Computed values

| Compound | Functional | Calculated Eg [eV] | expt. |
|---|---|---|---|
| low-cristobalite GaPO4 | vdW-DF2 | 3.9 | GaPO4 (P3121): band gap = 7.1 eV |